DFT results

With r2SCANh, we obtain for D022 VAl3 (I4/mmm) a cell parameter a of 3.732 Å and a lattice parameter c of 8.228 Å. When it is measured, a = 3.777, c = 8.324 Å (powder X-ray diffraction).
Calculations on RbBa2P5O15 (Pc) (on the r2SCAN structure) with evGW0 yield a calculated bandgap of 9.17 eV.
Calculations on AlCe3 (P63/mmc) with revPBE+D3 yield a magnetic moment per atom of 0.00 μB per atom.
With HSEsol, we obtain for germanium a Debye temperature TD of 382 K. Measurements on it find a Debye temperature of 370 K (diamond structure, approximate value).
Calculations on Fe2B2O5 (P-1) with MS2 yield a cell parameter a of 3.282 Å, a lattice parameter b of 6.083 Å, a lattice parameter c of 9.310 Å, a lattice angle α of 104.03 °, a ∠(a, c) of 90.62 ° and a γ of 91.82 °. When it is measured, a = 3.231, b = 6.157, c = 9.355 Å (single crystal, single-crystal diffraction, on the paper's own axes).
Calculations on wurtzite cadmium selenide with r2SCAN+rVV10, at 300 K with vibrations yield a volume per atom of 28.5 Å^3/atom. In experiments on it, the volume is 28.05 Å³/atom (diffraction).
Calculations on delta-Ni3Nb with PBE+D3 yield a volume per atom of 12.0 Å^3/atom. Experimentally, it has a volume of 12.32 Å³/atom (diffraction).
With r2SCAN+U, at 300 K with vibrations, we obtain for jacobsite (manganese ferrite) a volume per atom of 11.2 Å^3/atom. In the lab, MnFe2O4 (Fd-3m) shows a volume of 10.96 Å³/atom (diffraction).
Calculations on Dy3Ga5O12 (Ia-3d) with PBE+D3 yield an electronic contribution to the dielectric constant of 4.17.
With optB88-vdW, we obtain for 1T-NiTe2 (P-3m1) a longitudinal sound speed cl of 3.40 km s⁻¹, a shear sound velocity of 1.82 km s⁻¹ and a Debye temperature TD of 204 K.
With B3LYP, we obtain for hexagonal close-packed zinc a volume per atom of 16.9 Å^3/atom. When it is measured, the volume is 15.21 Å³/atom (diffraction).
Calculations on Ti2Na2As2O (I4/mmm) with PBE+D3 yield a volume per atom of 17.3 Å^3/atom.
Calculations on aluminum arsenide with vdW-DF-cx yield a longitudinal sound speed cl of 5.81 km s⁻¹, a shear sound velocity of 3.30 km s⁻¹ and a Debye temperature TD of 381 K. Experiment gives it a longitudinal speed of sound of 5.7 km/s (approximate, derived from GaAs/AlAs superlattice line frequencies with elastic model, along growth axis, Raman folded acoustic phonons) and a Debye temperature of 416 K (single crystal).
With LC-ωPBE, we obtain for Y3Sc2Al3O12 garnet (on the r2SCAN structure) a calculated bandgap of 11.74 eV. Experimentally, Y3Sc2Al3O12 (Ia-3d) has a band gap of 6.0 eV (garnet, 298 K).
With BEEF-vdW, with its ensemble's spread, we obtain for rock-salt EuS (Fm-3m) a formation enthalpy of -2.20 eV atom⁻¹. Experimentally, it has a formation enthalpy of -443.5 kJ/mol, or -2.298 eV/atom (rock-salt, 298 K).
With G0W0@r2SCAN, we obtain for lithium metasilicate (Cmc21) (on the r2SCAN structure) a calculated bandgap of 8.99 eV.
Calculations on lithium gadolinium fluoride (I41/a) with PBEsol yield a spin contribution to the Gd magnetic moment of 6.81 μ_B.
Calculations on barium (Im-3m) with RPBE yield a shear modulus (isotropic average) of 5.13 GPa, a tensile modulus (isotropic) of 12.7 GPa, an aggregate Poisson's ratio of 0.233, an elastic constant C11 of 10.6 GPa, an elastic constant C12 of 6.6 GPa and an elastic constant C13 of 6.6 GPa. As measured, it has a shear modulus of 4.86 GPa, a Young's modulus of 12.65 GPa (bcc), a Poisson's ratio of 0.28 (bcc, polycrystal, derived from measured elastic moduli), a C11 of 12.6 GPa (single crystal) and a C12 of 8 GPa (single crystal).
With B3LYP, we obtain for In2Ag2GeSe6 (Cc) a cell parameter a of 13.222 Å, a lattice parameter b of 7.827 Å, a lattice parameter c of 13.194 Å and a ∠(a, c) of 108.86 °. Measurements on In2Ag2GeSe6 (Cc) find a = 12.692, b = 7.492, c = 12.644 Å (on the paper's own axes).
Calculations on perovskite potassium zinc fluoride with RPBE yield a cell parameter a of 4.209 Å. Measurements on KZnF3 (Pm-3m) find a = 4.055 Å (cubic perovskite, X-ray diffraction).
Calculations on beta-palladium hydride with RPBE yield an elastic constant C33 of 179 GPa, an elastic constant C44 of 58.4 GPa and an elastic constant C66 of 58.4 GPa.
Calculations on γ-copper(I) bromide (on the r2SCAN structure) with PBEsol with ACBN0's U's yield a calculated bandgap of 2.13 eV. In experiments on CuBr (F-43m), the band gap is 2.94 eV (cubic, 300 K, direct).
With revPBE+D3, we obtain for K4GeP4S12 (C2/c) a volume per atom of 24.4 Å^3/atom. Experiment gives it a volume of 25.91 Å³/atom (293 K, diffraction).
Calculations on cattierite (cobalt disulfide) with revPBE yield a shear modulus (isotropic average) of 67.1 GPa, a tensile modulus (isotropic) of 168 GPa, an aggregate Poisson's ratio of 0.250, an elastic constant C11 of 197 GPa, an elastic constant C12 of 69.4 GPa and an elastic constant C13 of 69.4 GPa.
With B3LYP, we obtain for spinel tin nitride (Fd-3m) a formation enthalpy of 0.42 eV atom⁻¹.
Calculations on Sr4V2O21Se6 (Fdd2) with r2SCAN yield a cell parameter a of 12.154 Å and a lattice parameter c of 12.891 Å. As measured, Sr4V2O21Se6 (Fdd2) has a = 12.158, b = 25.161 Å (single crystal, 296 K, single-crystal X-ray diffraction, on the paper's own axes).
With PBE, we obtain for dichromium nitride (P-31m) a cell parameter a of 4.777 Å and a lattice parameter c of 4.457 Å. Experiment gives Cr2N (P-31m) a = 4.806, c = 4.479 Å (ε-Cr2N, hcp Cr with ordered N, N-rich phase boundary, superstructure cell).
Calculations on kesterite copper zinc germanium selenide with revTPSS yield a volume per atom of 21.8 Å^3/atom. When Cu2ZnGeSe4 (I-42m) is measured, the volume is 21.73 Å³/atom (diffraction).
Calculations on naquite (iron monosilicide) with vdW-DF2 yield an elastic constant C33 of 290 GPa, an elastic constant C44 of 132 GPa and an elastic constant C66 of 132 GPa. Experimentally, it has a C44 of 125.2 GPa (single crystal, 300 K).
Calculations on cubic strontium titanate (Pm-3m) with LAK yield an elastic constant C33 of 341 GPa, an elastic constant C44 of 123 GPa and an elastic constant C66 of 123 GPa. In the lab, it shows a C44 of 123.6 GPa (single crystal, 293 K, ultrasonic).
Calculations on lead tetraborate (Pmn21) with B3LYP yield a formation enthalpy of -2.41 eV atom⁻¹. Measurements on it find a formation enthalpy of -683 kcal/mol (polycrystal, 298 K, solution calorimetry).
With revPBE, we obtain for alpha-chromia a cell parameter a of 4.983 Å and a lattice parameter c of 13.867 Å. In the lab, it shows a = 4.96, c = 13.589 Å (diffraction).